Computed values

HSE06 run on ZnNaP [P6_3/mmc, no. 194], neutral zinc on the sodium site, periodic cell with 24 atoms finished: calculated widest gap near the Fermi level = 0.404 eV, calculated gap between filled and empty levels = 0.000 eV
r2SCAN run on AgCNS [Pnnm, no. 58], copper incorporated on the silver sublattice, substitution level 1/8 finished: calculated widest gap near the Fermi level = 2.506 eV, calculated gap between filled and empty levels = 2.506 eV; vs experiment: AgCNS (C2/c): band gap 3.4 eV (powder, nanostructure, diffuse reflectance)
HSE06 run on GaAuTe2 [I-42d, no. 122] finished: calculated widest gap near the Fermi level = 0.217 eV, calculated gap between filled and empty levels = 0.217 eV
HSE06 run on Rh2O3(II)-type Al2O3, mercury incorporated on the aluminum sublattice, substitution level 1/16 finished: calculated widest gap near the Fermi level = 4.204 eV, calculated gap between filled and empty levels = 1.347 eV, net spin moment of the cell = 1 μB, largest spin moment on one atom = 0.262 μB; vs experiment: undoped Al2O3 (α (sapphire), R-3c): band gap 8.8 eV
HSE06 run on ZrTl2Cl4Br2 [C2/m, no. 12], iodine incorporated on the bromine sublattice, substitution level 1/8 finished: calculated widest gap near the Fermi level = 3.836 eV, calculated gap between filled and empty levels = 3.836 eV
LDA run on α-FeBiO3, tantalum incorporated on the iron sublattice, substitution level 1/6 (remark: doubtful: the moment doesn't fit the electron count, so bands are partly filled on this k-mesh) finished: calculated widest gap near the Fermi level = 0.756 eV, calculated gap between filled and empty levels = 0.000 eV
HISS+SOC run on Sb2AsS2 [C2/m], Al substituting for Sb (3-fold site), 1 in 12 finished: calculated widest gap near the Fermi level = 0.912 eV, calculated gap between filled and empty levels = 0.912 eV
GW (G₀W₀@HSE06) run on TeO2 [P2_12_12_1, no. 19], nickel incorporated on the tellurium sublattice, dopant: Ni, 12.5% finished: calculated widest gap near the Fermi level = 3.933 eV, calculated gap between filled and empty levels = 3.933 eV; vs experiment: TeO2 (P41212): optical gap 3.69 eV (from a Tauc plot for an indirect gap, at room temperature, by diffuse reflectance, on a powder)
HISS run on ScYNa2Se4 [P2/m, no. 10], sulfur incorporated on the selenium sublattice (next to 3 Na, 2 Sc and 1 Y), dopant: S, 6.25% finished: calculated widest gap near the Fermi level = 2.858 eV, calculated gap between filled and empty levels = 2.858 eV
HSE12 run on Zn3SbI3 [Pm, no. 6] finished: calculated widest gap near the Fermi level = 2.099 eV, calculated gap between filled and empty levels = 2.099 eV
HSE06 run on ScYN2 [C2/m, no. 12], neutral scandium self-interstitial, periodic cell with 32 atoms finished: calculated widest gap near the Fermi level = 1.313 eV, calculated gap between filled and empty levels = 0.000 eV
DD-RSH-CAM run on AgCsTeS3 [P2_1/c, no. 14] finished: calculated widest gap near the Fermi level = 3.650 eV, calculated gap between filled and empty levels = 3.650 eV; vs experiment: AgCsTeS3 (β-KAgTeS3 type): band gap 2.4 eV